[r2SCAN] tetragonal Al2RuCu (P4/mmm), (2,2) superlattice: atomic volume = 13 Å³ per atom
[MACE-MPA-0 (machine-learned potential)] tetragonal GaAgPt2 (P4/mmm): atomic volume = 16 Å³ per atom
[r2SCAN] orthorhombic WNbC2 (Pmc21), (4,4) superlattice: atomic volume = 11 Å³ per atom
[MACE-MPA-0 (machine-learned potential)] orthorhombic Pd2Ni2TiZr (Cmmm), (1,1) superlattice: atomic volume = 15 Å³ per atom
[r2SCAN] orthorhombic WVBC (Pmm2), (2,2) superlattice: atomic volume = 10 Å³ per atom
[PET-OMAD-S (machine-learned potential)] tetragonal CuZrSiP (P4/nmm): atomic volume = 15 Å³ per atom
[r2SCAN] tetragonal InAuPt2 (I4/mmm): atomic volume = 17 Å³ per atom
[HISS] monoclinic RhMnAu2S4 (P2/c), (2,2) superlattice (remark: doubtful: the cell isn't fully relaxed): atomic volume = 18 Å³ per atom
[r2SCAN] ZrTaV2GeSi (P4mm), 1 + 1 superlattice: atomic volume = 16 Å³ per atom
[PET-OMat-S (machine-learned potential)] orthorhombic InTi4 (Immm): atomic volume = 18 Å³ per atom
[PET-OMAD-S+D3(BJ) (machine-learned potential)] trigonal BiZnCaH (P3m1): atomic volume = 19 Å³ per atom
[HISS] monoclinic SnGaAu2Ba2 (P21/c), (2,2) superlattice: atomic volume = 28 Å³ per atom
[PBEsol] trigonal Ni6MoNb (P-3m1), (2,2) superlattice: atomic volume = 12 Å³ per atom
[PET-MAD-S 1.6 (machine-learned potential)] PbSnTe2 (R3m): atomic volume = 36 Å³ per atom
[PBEsol] Ti2CuZn3 (R-3m): atomic volume = 14 Å³ per atom
[PBEsol] trigonal Sn2NiAuCu (P3m1): atomic volume = 17 Å³ per atom
[MACE-MPA-0 (machine-learned potential)] hexagonal GaAlAg2O4 (P-6m2), (2,2) superlattice: atomic volume = 12 Å³ per atom
[PBEsol] monoclinic ordered Ru2Si0.5Ge0.5 (P21/c), (2,2) superlattice: atomic volume = 13 Å³ per atom
[PBEsol] monoclinic In4Rh2YLa (C2/m), (2,2) superlattice: atomic volume = 22 Å³ per atom
[SevenNet-l3i5 (machine-learned potential)] orthorhombic Sn2Pd5Ag5 (Pmmm), (1,1) superlattice: atomic volume = 17 Å³ per atom
[r2SCAN] cubic ZrRb2I6 (Fm-3m): atomic volume = 44 Å³ per atom
[PET-OMAD-S+D3(BJ) (machine-learned potential)] orthorhombic HgGeSe (Pmmn): atomic volume = 23 Å³ per atom
[HSE06] hexagonal FeZr3Hf3Se2 (P-62m), (1,1) superlattice: atomic volume = 19 Å³ per atom
[PBEsol] rhombohedral Cd3Zn3Co2Mg4 (R-3m), (1,1) superlattice: atomic volume = 17 Å³ per atom
[r2SCAN+D3(BJ)] monoclinic Po3AsP (P2/c), (2,2) superlattice: atomic volume = 29 Å³ per atom
[HSE06] Ba2ScBiN6 (P4/mmm), 1 + 1 superlattice: atomic volume = 16 Å³ per atom
[PBEsol] rhombohedral NbRuSrBaO6 (R-3m), (2,2) superlattice: atomic volume = 13 Å³ per atom
[PBEsol] ScCo3B2 (P6/mmm): atomic volume = 10 Å³ per atom; vs measured: volume 10.27 Å³/atom (diffraction)
[PBEsol] ScCuSi (Pnma): atomic volume = 15 Å³ per atom
[GFN1-xTB (tight binding)] tetragonal B2AsP (P-4m2), (3,3) superlattice: atomic volume = 13 Å³ per atom
[r2SCAN] monoclinic RhIrSrB2 (P2/c), (2,2) superlattice: atomic volume = 15 Å³ per atom
[PBEsol] monoclinic Ti2ZrHfN4 (P2/m): atomic volume = 10 Å³ per atom